Pt4S3Se5 (P3m1), -0.8% biaxial strain in the (0001) plane by PBE+D3(BJ) → unit-cell parameter a 3.671 Å, lattice parameter c 19.18 Å, crystal density 9.434 g/cc, mean nearest-neighbor separation 2.463 Å, shortest center-to-vertex distance in the S coordination polyhedron 2.426 Å, distance from S to its farthest first-shell neighbor 2.428 Å
tetragonal Ti4NbN5 (#87), +1.5% (001) biaxial strain by PET-OMat-S (machine-learned potential) → volume per atom 10.1 Å3/atom
Co3NiCu3Zn (P-6m2), at 8 GPa by RPBE → N(E) within ~0.2 eV of EF 0.789 states/eV per atom, spin polarization ratio near the Fermi energy -53.26 %, max. atomic spin moment ms 1.501 μB
Mg10GeBi (C2), +2.4% biaxial strain in the (001) plane by DFT-PBE → distance from Bi to its farthest first-shell neighbor 3.329 Å, out-of-plane strain ε⊥ for the (001) orientation -2.419 %
monoclinic LaLuF6 (#10) by DFT-PBEsol → volume per atom 15.6 Å3/atom
tetragonal HfAl (#123) by DFT-PBEsol → C13 88.02 GPa, C33 166.1 GPa, C44 105.5 GPa, ν (Hill average) 0.266, longitudinal wave velocity of the polycrystalline aggregate 4.696 km/s, isotropic aggregate VS 2.653 km/s
orthorhombic ordered Ge0.5Si0.5O2 (#65), (100) plane strained biaxially by +1%, remaining dimensions unchanged by DFT-PBE → frequency of the lowest Γ-point optical mode (negative values denote imaginary frequencies) 190.3 cm⁻¹, mean clamped-ion dielectric constant 4.029
orthorhombic Al4P2BiSb (#25), under uniaxial strain of +2.4% in the [010] direction, other dimensions fixed by PBE0 → calculated energy band gap 1.43 eV
cubic LiScIr4O8 (#216) by DFT-PBE → volume per atom 12.1 Å3/atom
orthorhombic TmFeSn2 (#71) by DFT-PBE → unit-cell parameter a 4.426 Å, length of lattice vector b 9.473 Å, lattice parameter c 16.74 Å
hexagonal ordered Sn0.5Ge0.5 (#186), +0.8% axial strain in the [11-20] direction by PET-OMat-S (machine-learned potential) → strain energy 0.309 meV per atom, axial stress under uniaxial loading (tensile positive) 0.469 GPa
zinc-blende CdS (F-43m) by DFT (LDA) → volume per atom 23.8 Å3/atom [measured: volume 24.81 Å³/atom (diffraction)]
rhombohedral HfSnO4 (#166), P = 5 GPa by DFT-PBEsol (remark: without LO-TO splitting) → highest optical phonon frequency at Γ 574 cm⁻¹
CuAlI4, sheet, in-plane εxx = εyy = +0.5% by PBE+D3(BJ) → strain energy 0.208 meV per atom, mean in-plane 2D stress (positive = tensile) 0.235 N/m
orthorhombic Pd2Au (#71), +4.5% [100]/[010] shear strain by PET-MAD-S 1.6 (machine-learned potential) → strain energy 6.397 meV per atom, shear stress 2.861 GPa
bcc cobalt metal by BLYP → N(E) within ~0.2 eV of EF 1.589 states/eV per atom, mean Fermi speed 3.047 10⁵ m/s, spin polarization ratio near the Fermi energy -82.22 %, max. atomic spin moment ms 1.733 μB [measured: Co (Im-3m): ordered moment 1.7 μB (film, for Co)]
trigonal RbNaGeF6 (#156) by WC → calculated minimum direct band gap 5.756 eV
orthorhombic B2NP (#25) by GFN1-xTB (tight binding) → maximum phonon frequency at Γ (simulation cell) 1182 cm⁻¹
tetragonal BaCu2Se2 (#139) by GW (G0W0 from PBE) → calculated energy band gap 0.88 eV [measured: BaCu2Se2 (Pnma): band gap 1.63 eV (diffuse reflectance)]
rhombohedral ordered Hf0.6Zr0.4N (#166), +2% axial strain in the [1-100] direction by PET-OMAD-S (machine-learned potential) → strain energy 4.297 meV per atom, axial stress under uniaxial loading (tensile positive) 5.805 GPa
rhombohedral ordered GaAs0.5Sb0.5 (#160), constrained to the In2AsSb lattice by DFT-r2SCAN (remark: doubtful) → N(E) within ~0.2 eV of EF 0.042 states/eV per atom
β-tin(IV) nitride, under uniaxial strain of +2% in the [0001] direction, other dimensions fixed by DFT-PBE → strain energy 4.916 meV per atom, axial stress under uniaxial loading (tensile positive) 4.387 GPa
tetragonal ordered Sn0.5Si0.5O2 (#82), (110) plane strained biaxially by +1%, remaining dimensions unchanged by HSE06@PBE → calculated minimum direct band gap 5.309 eV
trigonal Hf4Pb4C5Ge3 (#156) by rev-vdW-DF2 → crystal density 9.034 g/cc, mean nearest-neighbor separation 2.364 Å, unit-cell parameter a 3.767 Å, lattice parameter c 27.23 Å, average distance from the Hf site to its 4 nearest neighbors 2.401 Å
orthorhombic Ag6AlSb (#25) by DFT (LDA) → N(E) within ~0.2 eV of EF 0.249 states/eV per atom
monoclinic Zn2Hg2SeTe3 (#8) by DFT-PBE → average distance from the Zn site to its 4 nearest neighbors 2.677 Å
rhombohedral Zn2GaAl3O8 (#166) by HSEsol → calculated minimum direct band gap 5.402 eV
tetragonal ZrNb2H4 (#88) by MS2 → N(E) within ~0.4 eV of EF 0.419 states/eV per atom
TiZr2TaSe8 (C2/m), +1.5% biaxial strain in the (100) plane, other dimensions held by DFT-PBEsol (remark: doubtful: the average over energy may be far from the value at the Fermi level itself, and can even change the other way) → N(E) within ~0.4 eV of EF 0.361 states/eV per atom
monoclinic MnNi3F8 (#10), -1.6% (001) biaxial strain by DFT-PBEsol → distance from F to its farthest first-shell neighbor 2.063 Å, out-of-plane strain ε⊥ for the (001) orientation 2.299 %
tetragonal TaZr2N3 (#139), +3% axial strain in the [100] direction by PET-MAD-S 1.6 (machine-learned potential) → volume per atom 11.8 Å3/atom
MnFe2Pt (Pmm2), +1% biaxial strain in the (100) plane by DFT-PBE → unit-cell parameter a 3.046 Å, length of lattice vector b 4.202 Å, lattice parameter c 8.424 Å, crystal density 11.14 g/cc, mean nearest-neighbor separation 2.566 Å, shortest center-to-vertex distance in the Fe coordination polyhedron 2.514 Å